Ag₃BiS₃ (space group R3c, rhombohedral) / MS2 / me*: 0.42 m_0
AlB2-type titanium diboride (space group P6/mmm, hexagonal) / PET-OMAD-S (machine-learned potential) / elastic constant C44: 238.8 GPa / Poisson's ratio νH in the Hill approximation: 0.118 / polycrystalline P-wave velocity: 11.17 km s⁻¹ / vt (polycrystal): 7.353 km s⁻¹ / θD from the mean sound velocity: 1180 K; vs expt.: C44 262.6 GPa (single crystal, 300 K), Poisson's ratio 0.11 (298 K), longitudinal speed of sound 11.4 km/s (polycrystal, 293 K, evaluation of measured elastic moduli), transverse speed of sound 7300 m/s (ceramic, about 1% porous, ultrasonic), Debye temperature 1217 K (from elastic constants, resonant ultrasound spectroscopy)
ordered In₀.₅Al₁.₅S₃ (space group Cm, monoclinic) / r2SCAN / mean first-shell distance at the S site: 2.364 Å
Mg₃Sb₂As₂P₂ (space group Cmm2, orthorhombic), -0.5% strain applied along the [010] axis / r2SCAN / average volume per atom: 26.7 Å^3/atom
wurtzite GaP (space group P63mc), -1% biaxial strain in the (0001) plane / AM05 / hole eff. mass (directional harmonic avg.): 0.249 m_0; vs expt.: unstrained GaP (cubic, F-43m): hole mass 0.6 m_e
TiIrSi₂ (space group P4/mmm, tetragonal) / PBE / average volume per atom: 13.9 Å^3/atom
rutile tellurium dioxide / r2SCAN+D3(BJ) / Voigt–Reuss–Hill shear modulus: 49.13 GPa / modulus of elasticity (Hill average): 134.1 GPa / elastic constant C11: 185.0 GPa / elastic constant C12: 151.8 GPa / elastic constant C13: 140.5 GPa / elastic constant C33: 274.9 GPa; vs expt.: TeO2 (amorphous): Young's modulus 50.7 GPa (298 K, ultrasonic); TeO2 (paratellurite, P41212): shear modulus 19 GPa (298 K, isotropic average)
In₂NP (space group P3m1, trigonal) / r2SCAN / cell parameter a: 3.842 Å / c-axis length: 6.378 Å / crystallographic density Dx: 5.592 g/cm^3 / average nearest-neighbor distance: 2.276 Å / minimum first-shell distance around N: 2.173 Å / maximum first-shell N–neighbour separation r_max: 2.295 Å
Si5GeN8 (space group Pm), +3% biaxial strain in the (001) plane, other dimensions held / r2SCAN / average nearest-neighbor distance: 1.763 Å / minimum first-shell distance around Ge: 1.830 Å / maximum first-shell Ge–neighbour separation r_max: 1.865 Å
tantalum nitride (space group I4₁md, tetragonal) / PBE0@PBE / calculated band-gap energy: 1.59 eV; vs expt.: TaN (ε, hexagonal, P-62m): band gap 0 eV (a metal, no gap)
Cs₂LiInCl₆ (space group P4/mmm, tetragonal) / PBEsol / me*: 0.60 m_0
ZrSnS3Se (space group P3m1) / PBE0 / calculated band-gap energy: 1.78 eV
TiSiC2 (space group P3m1), -0.8% uniaxial strain along [1-100] / PBE / cell parameter a: 3.194 Å / c-axis length: 10.62 Å / crystallographic density Dx: 3.521 g/cm^3 / average nearest-neighbor distance: 1.938 Å / minimum first-shell distance around Ti: 1.988 Å / maximum first-shell Ti–neighbour separation r_max: 2.097 Å
ordered WGe₀.₅Si₁.₅ (space group Amm2, orthorhombic), +1.5% isotropic strain within the (100) plane / PET-OMAD-S (machine-learned potential) / E_strained − E_unstrained: 9.602 meV atom⁻¹ / average in-plane stress (tensile positive): 7.188 GPa
Gd₃InN (space group Pm-3m, cubic) / PET-OMat-S (machine-learned potential) / formation enthalpy: -0.99 eV per atom
Cr4V2O13 (space group Fmmm) / PBE+U / average volume per atom: 11.7 Å^3/atom